Computed values

intermetallic HfPtNi$_{2}$ in P4/mmm, No. 123 (at the lattice parameters of HfPtPd$_{2}$) was studied in MS2, where its D(E) averaged from about 0.2 eV below to about 0.2 eV above E$_{F}$ equals 0.277 states/eV per atom, its ⟨v$_{F}$⟩ equals 2.466 10⁵ m/s and its largest local magnetic moment (spin contribution) equals 0.000 μ_B.

beryllium sulfide (BeS) in P4$_{2}$/mnm, No. 136 was studied in PBEsol, where its atomic volume equals 14.8 Å^3/atom.

SrY2Al9 in R-3m was studied in LDA, where its D(E) averaged from about 0.4 eV below to about 0.4 eV above E$_{F}$ equals 0.460 states/eV per atom.

Within BEEF-vdW, Ga$_{3}$AlSeTe$_{3}$S$_{2}$ in Cm, No. 8 (remark: doubtful: it includes the strain energy of another functional's geometry) is found to have a formation energy from the elements of -0.50 eV per atom.

Within optB88-vdW, Ba$_{2}$SCl$_{2}$ in P$\bar{3}$m1, No. 164 is found to have an elastic modulus C$_{33}$ of 41.73 GPa, an elastic modulus C$_{44}$ of 22.54 GPa and a Poisson's ratio (Voigt–Reuss–Hill average) of 0.314.

C11b Zr$_{2}$Pd was studied in OFR2, where its atomic volume equals 19.6 Å^3/atom. Measurements on it find a volume of 19.87 Å³/atom (diffraction).

potassium mercury aluminum sulfide (KHg$_{2}$AlS$_{4}$) in I222, No. 23 (P = 0.5 GPa) was studied in r2SCAN, where its static dielectric constant equals 9.2.

Within PET-OMAD-S (machine-learned potential), NbPtAl2 in P4/mmm is found to have a bulk modulus B$_{0}$ of 161 GPa.

Within PBEsol, Ru ([1$\bar{1}$00] axis strained uniaxially by +1%) (remark: without LO-TO splitting) is found to have a highest Γ-point phonon frequency of 265 cm⁻¹.

Within PBEsol, BaAuSeF in P4/nmm, No. 129 (remark: without LO-TO splitting) is found to have a highest Γ-point phonon frequency of 255 cm⁻¹.

Within PBEsol, NbWTi2C4 in R3m is found to have an elastic modulus C$_{33}$ of 530.4 GPa, an elastic modulus C$_{44}$ of 231.1 GPa, a Poisson's ratio (Voigt–Reuss–Hill average) of 0.227, a longitudinal sound speed in the polycrystalline material of 8.278 km s⁻¹, a polycrystalline transverse sound velocity of 4.921 km s⁻¹ and a θ$_{D}$ from the mean sound velocity of 746.7 K.

intermetallic Ni$_{2}$AuGa in P4/mmm, No. 123 (-2.4% equibiaxial strain in (001)) was studied in r2SCAN-L, where its atomic volume equals 12.9 Å^3/atom.